Q: What does r2SCAN meta-GGA give for AlAg (P-3m1) (2 + 2 superlattice)?
A: The bulk modulus B is 99 GPa.

Q: What does PET-OMat-S (machine-learned potential) give for V3Mo3RhGa (R3) (1 + 1 superlattice)?
A: The bulk modulus B is 208 GPa.

Q: What does SevenNet-l3i5 (machine-learned potential) give for monoclinic ScFeSiSe (C2/m, no. 12) (2 + 2 superlattice)?
A: The bulk modulus B is 93 GPa.

Q: What does GGA-PBEsol give for TiIr2 (C2/m)?
A: The bulk modulus B is 293 GPa.

Task: estimate the MACE-MPA-0 (machine-learned potential) result for Ag2PbSe3 (Cmc21).
Answer: bulk modulus B 42 GPa

Q: What does SevenNet-0 (machine-learned potential) give for trigonal LuScCu$_2$Si$_2$ (P$\bar{3}$m1, no. 164) (1 + 1 superlattice)?
A: The bulk modulus B is 93 GPa.

Q: What does PET-OMAD-S (machine-learned potential) give for tetragonal AlGaSnBi$_2$ (P4/mmm, no. 123) (2 + 2 superlattice)?
A: The bulk modulus B is 52 GPa.

Q: What does MACE-MPA-0 (machine-learned potential) give for hexagonal ScTiCuAl$_3$ (P$\bar{6}$m2, no. 187) (2 + 2 superlattice)?
A: The bulk modulus B is 88 GPa.

Task: estimate the PET-MAD-S 1.6 (machine-learned potential) result for TiNbW2C3 (Cm) ((1,1) superlattice).
Answer: bulk modulus B 263 GPa

Q: What does GGA-PBEsol give for monoclinic Ni$_4$In$_3$Sn$_3$ (P2/m, no. 10) (1 + 1 superlattice)?
A: The bulk modulus B is 103 GPa.

Task: estimate the GGA-PBEsol result for tetragonal ordered Hf$_{0.5}$Ti$_{0.5}$Pd$_3$ (P4/mmm, no. 123) (1 + 1 superlattice).
Answer: bulk modulus B 206 GPa

Q: What does PET-OMAD-S (machine-learned potential) give for tetragonal HfNb$_2$N (P4/nmm, no. 129)?
A: The bulk modulus B is 181 GPa.

Task: estimate the r2SCAN meta-GGA result for orthorhombic OsN$_2$ (Pnnm, no. 58).
Answer: bulk modulus B 385 GPa
In experiments on it, the bulk modulus is 358 GPa (synchrotron XRD in diamond-anvil cell).

Q: What does SevenNet-0 (machine-learned potential) give for orthorhombic WPt (Pmma, no. 51)?
A: The bulk modulus B is 320 GPa.

Task: estimate the PET-OMat-S+D3(BJ) (machine-learned potential) result for monoclinic ordered CaMg$_2$Se$_{1.5}$S$_{1.5}$ (P2/m, no. 10) (1 + 1 superlattice).
Answer: bulk modulus B 66 GPa

Task: estimate the MACE-MPA-0 (machine-learned potential) result for Zn2Hg4TeSSe4 (Cm) (1 + 1 superlattice).
Answer: bulk modulus B 43 GPa

Q: What does PET-OMat-S (machine-learned potential) give for Ba2Cu2AsSb (Pmma)?
A: The bulk modulus B is 49 GPa.

Task: estimate the MACE-MPA-0 (machine-learned potential) result for hexagonal NbRuCo (P6$_3$/mmc, no. 194).
Answer: bulk modulus B 264 GPa

Q: What does r2SCAN meta-GGA give for AlB2-type LuB2 (P6/mmm)?
A: The bulk modulus B is 183 GPa.

Q: What does PET-OMat-S (machine-learned potential) give for Sr2BiBr (R-3m)?
A: The bulk modulus B is 19 GPa.

Task: estimate the PET-MAD-S 1.6 (machine-learned potential) result for zinc blende ZnSe (F$\bar{4}$3m, no. 216).
Answer: bulk modulus B 61 GPa
When it is measured, the bulk modulus is 62 GPa (zincblende, ultrasonic).

Task: estimate the r2SCAN meta-GGA result for CoPdB2 (Pmc21) (1 + 1 superlattice).
Answer: bulk modulus B 240 GPa

Q: What does GGA-PBEsol give for orthorhombic V$_2$RuPt (Pmmm, no. 47) (1 + 1 superlattice)?
A: The bulk modulus B is 267 GPa.

Q: What does MACE-MPA-0 (machine-learned potential) give for FePtNi (P-6m2)?
A: The bulk modulus B is 200 GPa.

Task: estimate the MACE-MPA-0 (machine-learned potential) result for tetragonal ordered InSe$_{0.5}$S$_{0.5}$ (P4/mmm, no. 123) (1 + 1 superlattice).
Answer: bulk modulus B 28 GPa

Q: What does GGA-PBEsol give for Ba8PbGeP2 (P4/mmm) (1 + 1 superlattice)?
A: The bulk modulus B is 26 GPa.

Task: estimate the SevenNet-0 (machine-learned potential) result for orthorhombic ordered CaPb$_2$Te$_{1.5}$Se$_{1.5}$ (Pmmn, no. 59) (2 + 2 superlattice).
Answer: bulk modulus B 40 GPa

Q: What does PET-OMat-S (machine-learned potential) give for monoclinic Rh$_2$PtTi$_2$Al$_2$ (P2$_1$/m, no. 11) (2 + 2 superlattice)?
A: The bulk modulus B is 155 GPa.

Task: estimate the PET-OMat-S (machine-learned potential) result for monoclinic Ti$_4$CrWAl$_2$Ga$_2$ (P2/m, no. 10) (2 + 2 superlattice).
Answer: bulk modulus B 121 GPa

Task: estimate the SevenNet-0 (machine-learned potential) result for orthorhombic NbNi$_2$ (Immm, no. 71).
Answer: bulk modulus B 242 GPa

Task: estimate the MACE-MPA-0 (machine-learned potential) result for Zr2Ir3Ni3 (Pmmm).
Answer: bulk modulus B 216 GPa

Task: estimate the MACE-MPA-0 (machine-learned potential) result for PtAuAg2 (R3m).
Answer: bulk modulus B 128 GPa